First-principles data

Experimentally, Sm2NiMnO6 (P21/c) has a band gap of 1.41 eV (nanostructure, UV-visible). r2SCAN gives Sm2NiMnO6 [P21/c] (remark: 4f levels left out) a calculated energy gap of 1.83 eV. r²SCAN+D4 gives monoclinic Cr2 O8 Pt1 [C2/m, monoclinic] a net magnetization of 0.00 μB per atom. r2SCAN predicts that the (01-11) surface of trigonal Al3 Pt2 [P-3m1, trigonal] (remark: on (01−11), S next to Al and Pt, H to Pt) has a final-state energy for H<sub>2</sub>S dissociation onto adjacent sites (r2SCAN) of -1.08 eV. r2SCAN gives tetragonal Ag4 La1 Mg2 [I4/mmm, tetragonal] a modulus of elasticity in shear of 26 GPa and a Young's modulus of 69 GPa. r2SCAN gives orthorhombic O1 Sn1 Ti3 [Cmcm, orthorhombic] a modulus of elasticity in shear of 48 GPa and a Young's modulus of 130 GPa. r2SCAN gives cubic Fe3 In1 [Pm-3m, cubic] a density ρ of 8.43 g/cm^3, a signed distance to the hull of all other phases (positive above) of 143 meV atom⁻¹, an E<sub>coh</sub> of 3.96 eV per atom and a DOS(E<sub>F</sub>) of 0.55 per eV per atom. r2SCAN predicts that the (12-32) surface of Mn4Fe3Al [R-3m] has a surface energy per unit area of 1.89 J m⁻². r²SCAN with spin-orbit coupling gives monoclinic Cu3 Ga1 In2 Se6 [C2, monoclinic] a CBM spin splitting (r2SCAN) of 0.000 meV, a r²SCAN linear spin-splitting constant α<sub>CBM</sub> of 0.20 eV Å, a Rashba contribution to the spin texture at the conduction band edge (r2SCAN) of 0.00 %, a proportion of conduction band edge spin polarization along one axis, r2SCAN meta-GGA of 52 %, a r²SCAN-calculated overall uniaxial share of spin polarisation at the conduction band edge of 52 % and a r2SCAN VBM valley splitting of 0.000 meV. r2SCAN gives the (100) surface of Cr5Si3 [I4/mcm] (no spin) a work function of 4.26 eV. Experiment gives As2Se3 (P21/c) a band gap of 1.8 eV. HSE06 predicts that monoclinic As2Se3 [P21/c] has a calculated energy gap of 2.07 eV. r²SCAN+U gives laihunite (Fe<sub>3</sub>Si<sub>2</sub>O<sub>8</sub>) a maximum local magnetic moment of 3.98 μ_B, a spontaneous magnetization of 0.00 T and an E(lowest non-FM order) − E(FM) of -69 meV per magnetic atom. HSEsol gives orthorhombic Ba3 Bi3 Sc1 [Cmce, orthorhombic] a net magnetization of 0.00 μB per atom. HSE06 gives Y16Bi15CoO48 [P1] a calculated energy gap of 3.04 eV. r²SCAN+rVV10 gives La5CS4 [I4/m] a net magnetization of 0.00 μB per atom. HSE06 predicts that ScInS3 [C2/m] has a calculated energy gap of 0.90 eV. G₀W₀@r²SCAN (with r²SCAN's spin-orbit coupling added) gives tetragonal O8 Si1 Zr3 [I-42m, tetragonal] a smallest direct bandgap in single-shot GW (G₀W₀) with spin–orbit effects of 6.34 eV and a calculated ΔE<sub>g</sub> (direct minus fundamental, SOC-corrected G0W0) of 0.20 eV. Experimentally, As1 La1 Te1 (Pnma) has a volume of 28.05 Å³/atom (153 K, diffraction). HSE06 gives orthorhombic As1 La1 Te1 [Pnma, orthorhombic] an average volume per atom of 28.4 Å³ per atom. r²SCANh predicts that CuPdAsSe2 [Cmc21] has a density ρ of 6.88 g/cm^3 and a signed distance to the hull of all other phases (positive above) of -6 meV atom⁻¹. Experimentally, PtS (P42/mmc) has an optical gap of 0.8 eV (300 K, direct). G0W0 with spin-orbit coupling predicts that tetragonal PtS has a calculated energy gap of 1.34 eV. r²SCAN+rVV10 predicts that hexagonal B1 Ca1 Mg1 Ni3 [P6/mmm, hexagonal] has a calculated energy gap of 0.00 eV. the study of doping limits (r²SCAN+rVV10, against HSE06's band edges) gives Sr2PBr [R-3m] an n-type doping limit (E<sub>CBM</sub> − E<sub>F</sub>) of -0.46 eV, a p-type dopability limit above the valence band edge of 0.48 eV and a larger of the n-type and p-type doping limits of 0.48 eV. r²SCAN+rVV10 predicts that ilmenite-type TiSnO<sub>3</sub> has a net magnetization of 0.00 μB per atom. r²SCAN+rVV10 gives Cd4ZnS5 [I-4m2] a net magnetization of 0.00 μB per atom. r2SCAN gives rhombohedral Ni3 O8 [R-3, rhombohedral] an elongation of the Wulff polyhedron of 1, a Wulff shape flatness of 1.16, an average surface energy γ<sub>avg</sub> of the Wulff particle of 0.834 J m⁻² and a formation energy of a 5-nanometer particle of -0.487 eV per atom. HSEsol predicts that Ag4ZrSe4 [I-42m] has a net magnetization of 0.00 μB per atom. In the lab, O4 Sn1 Zn2 (Fd-3m) shows an electronic permittivity of 4.13 (film, optical reflectance). r2SCAN predicts that tetragonal O4 Sn1 Zn2 [P4<sub>1</sub>22, tetragonal] has an electronic part of the relative permittivity at the r²SCAN level of 4.09. r2SCAN gives the (010) surface of orthorhombic O1 V1 [Pmmn, orthorhombic] a r2SCAN molecular adsorption energy of H<sub>2</sub>O of -0.75 eV. r2SCAN predicts that monoclinic As3 Ca2 Zn2 [C2/m, monoclinic] has a net magnetization of 0.00 μB per atom. r²SCAN, against HSE06's band edges gives Au<sub>i</sub> in monoclinic Lu2 Mo4 O15 [P2<sub>1</sub>/c, monoclinic] a donor transition level below the conduction band minimum of 0.95 eV, a deepest defect level measured from the nearest band edge of 1.38 eV and an acceptor level above the VBM of 3.82 eV. r2SCAN predicts that orthorhombic Cu1 Fe2 Pd6 [Fmmm, orthorhombic] has a density ρ of 10.64 g/cm^3, a signed distance to the hull of all other phases (positive above) of -2 meV atom⁻¹, an E<sub>coh</sub> of 4.37 eV per atom and a DOS(E<sub>F</sub>) of 0.55 per eV per atom. r²SCAN+rVV10 gives cubic Ag1 Pr4 Ru1 [F-43m, cubic] a density ρ of 7.65 g/cm^3, a signed distance to the hull of all other phases (positive above) of 7 meV atom⁻¹ and a DOS(E<sub>F</sub>) of 0.98 per eV per atom. the study of a defect (r²SCAN, against HSE06's band edges) gives interstitial Na in Ba3La4O9 [R3] an E<sub>form</sub> (mid-gap Fermi level, growth conditions favoring the defect) of -0.20 eV and an energy to form the interstitial from its elemental reservoir at a mid-gap Fermi level of -0.20 eV.